{"formula": "TiMoGe2Si2", "sg": "Amm2", "case": "+1% uniaxial strain along [001]", "xc": "DFT-HSE06", "calculated band gap [eV]": 0.00}
{"formula": "trigonal Ni₂LaMgAs₂", "sg": "#164", "xc": "DFT-PBEsol", "formation energy per atom [eV per atom]": -0.81}
{"formula": "Zn2PN3", "sg": "Cmc21", "case": "+2% biaxial strain in the (010) plane", "xc": "DFT-r2SCAN", "strain energy [meV atom⁻¹]": 9.497, "average in-plane normal stress (+ tensile, − compressive) [GPa]": 7.156}
{"formula": "BaAl2SnO6", "sg": "P-3m1", "xc": "SG4", "direction-averaged hole mass mh (harmonic mean) [mₑ]": 3.034}
{"formula": "Ba4SbTe2I", "sg": "I4/mmm", "xc": "DFT-PBEsol", "remark": "without LO-TO splitting", "highest optical phonon frequency at Γ [1/cm]": 120}
{"formula": "rhombohedral TiBaO₃", "case": "at 8 GPa", "experimental value": "TiBaO3 (P4mm) at ambient pressure: Young's modulus 110 GPa (ceramic, poled); TiBaO3 (tetragonal, P4mm) at ambient pressure: shear modulus 67 GPa (polycrystal, 293 K, isotropic average from single-crystal data)", "xc": "DFT-PBEsol", "shear modulus (VRH average) [GPa]": 97.88, "Hill-averaged Young's modulus [GPa]": 249.8, "stiffness matrix element C11 [GPa]": 350.3, "stiffness matrix element C12 [GPa]": 121.0, "stiffness matrix element C13 [GPa]": 94.14}
{"formula": "orthorhombic WBa₂O₅", "sg": "#62", "experimental value": "a = 7.383, b = 5.714, c = 11.47 Å (single crystal, single-crystal X-ray diffraction, on the paper's own axes)", "xc": "DFT-r2SCAN", "length of lattice vector a [Å]": 7.422, "b lattice parameter [Å]": 5.736, "lattice constant c [Å]": 11.53, "crystallographic density Dx [g/cm^3]": 7.285, "mean distance to the closest neighbouring atom [Å]": 2.095, "min. W–1NN distance [Å]": 1.834}
{"formula": "rhombohedral ordered Mg₀.₂Zn₀.₈S₀.₆Se₀.₄", "sg": "#160", "case": "+1.2% uniaxial strain along [1-100]", "xc": "DFT-PBEsol", "total (electronic + ionic) dielectric constant": 9.1}
{"formula": "monoclinic LaAcAg₂Se₄", "sg": "#10", "xc": "DFT-PBEsol", "formation energy per atom [eV per atom]": -1.20}
{"formula": "triclinic MgLiSc₄", "sg": "#2", "xc": "mBEEF", "calculated band gap [eV]": 0.00}
{"formula": "orthorhombic BiMoAs", "sg": "#36", "xc": "DFT-PBEsol", "volume [Å3/atom]": 20.5}
{"formula": "Cu2InAlSeS3", "sg": "P1", "xc": "DFT-PBEsol", "formation energy per atom [eV per atom]": -0.63}
{"formula": "orthorhombic PbSi₃CGe₃", "sg": "#38", "case": "on the lattice of SnSi3CGe3", "xc": "DFT-PBEsol", "DOS within ~0.2 eV of EF [states/eV per atom]": 0.272}
{"formula": "orthorhombic ScLaO₃", "sg": "#62", "case": "-0.8% biaxial strain in the (001) plane", "experimental value": "unstrained ScLaO3 (Pnma): band gap 6.0 eV (onset of optical conductivity)", "xc": "GW (G0W0 from HSE06)", "calculated band gap [eV]": 6.79}
{"formula": "cubic Pd₃TiSi₈", "sg": "#221", "case": "on the lattice of NiPd3Si8", "xc": "DFT-PBEsol", "DOS within ~0.4 eV of EF [states/eV per atom]": 0.403}
{"formula": "tetragonal PtPd₅La₄Ca₂", "sg": "#139", "xc": "PET-OMat-S (machine-learned potential)", "volume [Å3/atom]": 24.2}
{"formula": "rhombohedral ordered In₀.₈Ga₀.₂As₀.₆Sb₀.₄", "sg": "#160", "case": "+1.5% biaxial strain in the (11-20) plane", "xc": "optB88-vdW", "calculated band gap [eV]": 0.00}
{"formula": "cubic Al₂Pd", "sg": "#225", "case": "+4.5% shear strain between [110] and [001]", "xc": "PET-MAD-S 1.6 (machine-learned potential)", "minimum optical phonon frequency ω_min at the Γ point (imaginary modes negative) [1/cm]": 227.0}
{"formula": "monoclinic TiSrP₂O₈", "sg": "#12", "xc": "DFT-HSE06", "formation energy per atom [eV per atom]": -2.85}
{"formula": "tetragonal Ca₄AsTe₂Cl", "sg": "#139", "case": "on the lattice of Ca4SbTe2Cl", "xc": "DFT-PBEsol", "minimum optical phonon frequency ω_min at the Γ point (imaginary modes negative) [1/cm]": 20.12, "mean clamped-ion dielectric constant": 6.407, "n_avg (long-wavelength limit, mean over directions)": 2.531}
{"formula": "tetragonal WSi", "sg": "#129", "case": "+1% uniaxial strain along [100]", "xc": "DFT-r2SCAN", "remark": "without LO-TO splitting", "highest optical phonon frequency at Γ [1/cm]": 388}
{"formula": "tetragonal Mn₃Ge", "experimental value": "saturation moment per atom 0.23 μB (D0_22, 298 K, composition Mn3.4Ge)", "xc": "DFT (LDA)", "remark": "not the ground state", "net magnetization [μB/atom]": 0.83}
{"formula": "cubic ordered Mg₀.₅Zn₀.₅Sc", "sg": "#225", "xc": "MS-PBEl", "volume [Å3/atom]": 21.0}
{"formula": "trigonal Sn₂AuNi", "sg": "#164", "xc": "DFT-r2SCAN", "remark": "without LO-TO splitting", "highest optical phonon frequency at Γ [1/cm]": 221}
{"formula": "gray antimony (Sb)", "experimental value": "Sb (amorphous): band gap 0.1 eV", "xc": "HSE12", "calculated band gap [eV]": 0.00}
{"formula": "VWSi2C4", "sg": "P3m1", "case": "on the lattice of NbWSi2C4", "xc": "DFT-HSE06", "calculated band gap [eV]": 0.00}
{"formula": "Ruddlesden–Popper Ti₂Sr₃O₇", "sg": "#139", "experimental value": "band gap 3.44 eV (powder, 295 K, diffuse reflectance)", "xc": "DD-r2SCANH", "calculated band gap [eV]": 3.93}
{"formula": "orthorhombic CdCu₂GeS₂Se₂", "sg": "#42", "xc": "DFT-PBEsol", "volume [Å3/atom]": 20.9}
{"formula": "orthorhombic SnSi₃CGe₃", "sg": "#25", "xc": "DFT-r2SCAN", "remark": "without LO-TO splitting", "highest optical phonon frequency at Γ [1/cm]": 715}
{"formula": "Cs3RbBr4", "sg": "Cmmm", "case": "+3% uniaxial strain along [001]", "xc": "TASK", "calculated band gap [eV]": 7.53}
{"formula": "cubic Mo₃Ti", "sg": "#225", "xc": "r2SCAN+D3(BJ)-ATM", "formation energy per atom [eV per atom]": -0.10}
{"formula": "rhombohedral Be₄NaAs₃", "sg": "#166", "xc": "DFT-PBEsol", "direction-averaged hole mass mh (harmonic mean) [mₑ]": 0.317, "shear modulus (VRH average) [GPa]": 41.96, "Hill-averaged Young's modulus [GPa]": 102.4, "stiffness matrix element C11 [GPa]": 156.4, "stiffness matrix element C12 [GPa]": 38.54}